[DFT-PBEsol] SnGe₃Se₂Te₂ (Cm, no. 8), (010) surface plane, 8.2 Å film: VBM depth below vacuum = 4.6 eV
[DFT-PBE] BaWO4 (I41/amd), (110) surface, 11.3 Å film: VBM depth below vacuum = 6.6 eV
[HSE06@PBE] Li2O (Fm-3m), (111) surface, 13.2 Å film: VBM depth below vacuum = 5.2 eV
[DFT-PBE] CaZn₂As₂ (P-3m1, no. 164), (10-11) surface plane, 6.4 Å film: VBM depth below vacuum = 4.7 eV
[DFT-PBEsol] cubic K2SiF6 (Fm-3m), (110) surface, 8.6 Å film: VBM depth below vacuum = 8.3 eV
[DFT-HSE06] SnGeO₄ (P-42₁m, no. 113), (001) surface plane, 18.3 Å film: VBM depth below vacuum = 7.1 eV
[DFT (LDA)] Ga₆AsP₂Sb₃ (P31m, no. 157), (10-10) surface plane, 12.5 Å film: VBM depth below vacuum = 4.8 eV
[DFT-PBEsol] zinc-blende GaSb (F-43m), (110) surface, 13.0 Å film: VBM depth below vacuum = 4.5 eV [experiment: ionisation energy = 4.91 eV ((110) face)]
[DFT-r2SCAN] SiO₂ (Pna2₁, no. 33), (100) surface plane, 12.7 Å film: VBM depth below vacuum = 7.2 eV [experiment: SiO2 (amorphous): ionisation energy = 9.4 eV]
[DFT-PBEsol] orthorhombic ZnGeN₂, (100) surface plane, 10.9 Å film: VBM depth below vacuum = 5.6 eV
[DFT-PBE] OsSe₂, (001)-oriented film, about 9 Å thick, with Te for the outermost Se: VBM depth below vacuum = 4.4 eV
[PBE+D3(BJ)] cubic Ag₂O, (111) surface plane, 5.4 Å film: VBM depth below vacuum = 5.4 eV
[DFT-PBEsol] NaO₃Br (P2₁3, no. 198), (001) surface plane, 6.7 Å film: VBM depth below vacuum = 6.8 eV
[r²SCAN+D3(BJ)] Sc₄AlGaN₆ (C2/m, no. 12), (010) surface plane, 9.2 Å film: VBM depth below vacuum = 3.5 eV
[PBE+U] MgZnF₄, (100)-oriented film, about 13 Å thick ({110} on the underlying tetragonal axes): VBM depth below vacuum = 9.0 eV
[DFT-PBE] WSe2, sheet, under +1% of biaxial strain in its plane: VBM depth below vacuum = 5.2 eV
[DFT-r2SCAN] Cs₂SnI₆ double perovskite, (111) surface plane, 20.0 Å film: VBM depth below vacuum = 5.8 eV [experiment: Cs2SnI6 (Fm-3m): ionisation energy = 5.94 eV (powder, 300 K, UPS)]
[DFT (LDA)] SnSe₂, two-dimensional crystal: VBM depth below vacuum = 6.2 eV
[HSE06@PBE] CsCl-type CsAu, (110) surface plane, 12.4 Å film: VBM depth below vacuum = 3.9 eV [experiment: CsAu (Pm-3m): ionisation energy = 4 eV (photoemission threshold)]
[DFT-PBE] Cd2HgS2Se (Cm), (010) surface, 6.2 Å film: VBM depth below vacuum = 5.7 eV
[DFT-r2SCAN] SnSi₂Ge₃ (P3m1, no. 156), (11-20) surface plane, 8.1 Å film, hydrogen-capped: VBM depth below vacuum = 4.7 eV
[HSE06@PBE] HfZrO4 (Pmmn), (010) surface, 5.4 Å film: VBM depth below vacuum = 5.9 eV
[PBE0@PBE] SrPbCl4 (R-3m), (11-20) surface, 5.0 Å film: VBM depth below vacuum = 8.3 eV
[DFT-PBE] In₂BPSb₂ (P3m1, no. 156), (11-20) surface plane, 4.2 Å film: VBM depth below vacuum = 5.0 eV
[DFT (LDA)] SnSiGe₂ (R3m, no. 160), (11-20) surface plane, 8.4 Å film, hydrogen-capped: VBM depth below vacuum = 4.7 eV
[DFT-PBEsol] In₂Ga₃As₅ (R3m, no. 160), (11-20) surface plane, 8.3 Å film: VBM depth below vacuum = 5.0 eV
[DFT-PBE] In₄GaAs₄Sb (R3m, no. 160), (11-20) surface plane, 4.3 Å film: VBM depth below vacuum = 5.0 eV
[DFT-PBEsol] Tl₂AlInSe₄ (I-42m, no. 121), (100) surface plane, 8.0 Å film: VBM depth below vacuum = 5.8 eV
[DFT-PBE] BaBiO₂Cl (Cmcm, no. 63), (100) surface plane, 5.8 Å film: VBM depth below vacuum = 6.2 eV
[DFT (LDA)] Ga₂AlP₃ (Imm2, no. 44), (010) surface plane, 17.5 Å film: VBM depth below vacuum = 5.6 eV
[DFT-PBE] Ta₂O₅, (010)-oriented film, about 13 Å thick: VBM depth below vacuum = 5.5 eV
[DFT-HSE06] TiSnS₄, (110)-oriented film, about 8 Å thick (on the ordered crystal's own axes), with Se for the outermost S: VBM depth below vacuum = 6.5 eV